Simulation summary

According to GGA-PBE, bcc Sr has an electronic DOS in a window of about ±0.2 eV centered on the Fermi energy of 1.293 states/eV per atom and a ρ × λ (directional average) of 32.12 10⁻¹⁶ Ω m².

According to GGA-PBE, Mo (Im-3m, No. 229) has an electronic DOS in a window of about ±0.2 eV centered on the Fermi energy of 0.628 states/eV per atom, a Fermi velocity averaged over the Fermi surface of 7.721 10⁵ m/s, a Hill shear modulus of 116.6 GPa, an aggregate Young's modulus Y (VRH) of 304.1 GPa, a C11 of 457.9 GPa and a C12 of 159.3 GPa. Measurements on it find a shear modulus of 126 GPa (polycrystal, 293 K), a Young's modulus of 324 GPa (bcc), a C11 of 460 GPa (bcc, single crystal, 298 K) and a C12 of 161.6 GPa (298 K, ultrasonic pulse superposition).